DFT results

crystal & space group & system & experiment & functional & remark & calculated band gap [eV] \\
\hline
La$_{2}$AgGa & Fm$\bar{3}$m, No. 225 & - & - & optB86b-vdW & - & 0.00 \\
cubic antiperovskite Sr$_{3}$SiO & - & - & Sr3SiO (Pnma): band gap 0.84 eV (powder, diffuse reflectance) & HSEsol & - & 0.21 \\
Be$_{2}$Hf & P6/mmm, No. 191 & - & - & GW (G0W0@PBEsol) & - & 0.00 \\
cubic niobium-three-tin & - & - & band gap 0 eV (A15, a metal, no gap) & AM05 & - & 0.00 \\
Ir$_{4}$AgCu & Amm2, No. 38 & - & - & HISS+SOC & - & 0.00 \\
Au$_{2}$HgSiS$_{3}$Se & Cm, No. 8 & - & - & M11 & doubtful & 5.45 \\
ZrCo$_{4}$Al$_{5}$ & P4/mmm, No. 123 & - & - & HSE06 & - & 0.00 \\
Ni$_{3}$In$_{2}$Se$_{2}$ shandite & - & -0.5% uniaxial strain along [1-100] & - & PBEsol & - & 0.00 \\
PbNiBiF & P4/nmm, No. 129 & +0.75% uniaxial strain along [001] & - & HSE06 & - & 0.00 \\
hafnium(II) chloride & Fmm2, No. 42 & - & - & rVV10 & - & 0.71 \\
Y$_{2}$IrPd$_{3}$ & R$\bar{3}$m, No. 166 & at 8 GPa & - & HSE06 & - & 0.00 \\
CdMg$_{7}$S$_{6}$Se$_{2}$ & P3m1, No. 156 & +1% biaxial strain in the (0001) plane & - & HSEsol & - & 3.28 \\
Nb4TeS7 & P3m1 & +2.25% shear strain between [11-20] and [0001] & - & GFN1-xTB (tight binding) & doubtful: it relaxed to a cell whose proportions differ from the given one's by over 8% & 0.00 \\
SnPb4S2Te3 & I4mm & - & - & HSE06 & - & 0.33 \\
C$_{16}$H$_{11}$ClO & P1, No. 1 & +0.5% biaxial strain in the (001) plane & - & rVV10 & - & 2.12 \\
orthorhombic germanium(II) sulfide & - & +3.6% shear strain between [100] and [010] & unstrained GeS (orthorhombic layered, Pnma): band gap 1.69 eV (80 K, optical absorption) & HSE06 & - & 1.70 \\
Pu$_{4}$LuCo$_{3}$ & I4/mcm, No. 140 & - & - & BEEF-vdW & doubtful & 0.00 \\
HfMo$_{2}$N$_{2}$ & Immm, No. 71 & - & - & HSE06 & - & 0.00 \\
orthorhombic perovskite strontium zirconium trioxide & Pnma, No. 62 & +3% biaxial strain in the (100) plane & - & HSE06 & - & 4.98 \\
Pb$_{2}$CdSSe$_{2}$ & I4mm, No. 107 & - & - & HSE06 & - & 0.46 \\
BaVCoP2 & I-4m2 & at 6 GPa & - & PBEsol & - & 0.00 \\
PtNb$_{2}$S$_{6}$ & P1, No. 1 & - & - & optB88-vdW & - & 0.00 \\
KIrO$_{2}$ & P$\bar{3}$m1, No. 164 & - & - & mBJ & - & 2.86 \\
Sc$_{4}$Ir$_{2}$Tl & R$\bar{3}$m, No. 166 & - & - & HSE06 & - & 0.00 \\
Ga4AlAs3Sb2 & Imm2 & - & - & rSCAN & - & 0.56 \\
InAl$_{4}$P$_{2}$As$_{3}$ & I$\bar{4}$m2, No. 119 & - & - & vdW-DF3-opt2 & - & 1.33 \\
2H-plumbous iodide & P$\bar{3}$m1, No. 164 & - & band gap 2.32 eV (hexagonal, 298 K) & HSE06@PBE & - & 2.86 \\
Ta$_{2}$MoTe$_{6}$ & P$\bar{6}$m2, No. 187 & - & - & rev-vdW-DF2 & - & 0.00 \\
Na$_{3}$NiO$_{2}$ & P4$_{2}$/mnm, No. 136 & - & - & LDA+SOC & - & 0.00 \\
Cs$_{2}$KInCl$_{4}$ & Cm, No. 8 & - & - & r2SCAN & - & 3.38 \\
Sn$_{6}$S$_{5}$ & C2/m, No. 12 & - & - & MVS & - & 0.00 \\
krypton & Fm$\bar{3}$m, No. 225 & - & Kr (solid, Fm-3m): band gap 11.61 eV & HSE12+SOC & - & 8.80 \\